Ti2I5Br (Amm2, no. 38) by rev-vdW-DF2 -> volume 33.8 Å³/atom
MoCoSi (P4/nmm) by GGA-PBEsol -> volume 12.4 Å³/atom
Rb4TeSSe4 (Cm, no. 8), (100) plane strained biaxially by +0.8% by GGA-PBEsol -> volume 33.4 Å³/atom
MgTlO6I (P312, no. 149) by SCAN -> volume 12.1 Å³/atom
Ca2Au4Zn3Ga (P-4m2) by r²SCAN -> volume 20.0 Å³/atom
Hf2TlC (P63/mmc) by PET-OMat-S (machine-learned potential) -> volume 18.0 Å³/atom
Ca8Co (Fm-3m, no. 225), [110] axis strained uniaxially by +0.75% by HSE12s -> volume 39.4 Å³/atom
Cs3In3As2 (R-3m, no. 166) by r²SCAN -> volume 35.3 Å³/atom
α-UCdO4, (0001) plane strained biaxially by +4.5% by mBEEF -> volume 13.1 Å³/atom; vs measured: unstrained UCdO4 (Cmmm): volume 14.09 Å³/atom (diffraction)
Nb2ReS6 (Cm, no. 8) by HSE06+D3(BJ) -> volume 17.1 Å³/atom
Ge4SiC (P3m1, no. 156), under 5 GPa pressure by GAM -> volume 18.5 Å³/atom
CdOsBr6 (R-3, no. 148) by GGA-PBEsol -> volume 25.9 Å³/atom
ScPdGa (P6_3/mmc, no. 194) by GGA-PBEsol -> volume 16.7 Å³/atom
FeCo3Pd3 (Imm2, no. 44), under 4 GPa pressure by GGA-PBEsol -> volume 12.3 Å³/atom
Ir5Cu2Ni (R-3m, no. 166) by MACE-MPA-0 (machine-learned potential) -> volume 13.5 Å³/atom
LaPtAu2 (C2/c, no. 15), [100] axis strained uniaxially by +1.6% by r²SCAN -> volume 21.7 Å³/atom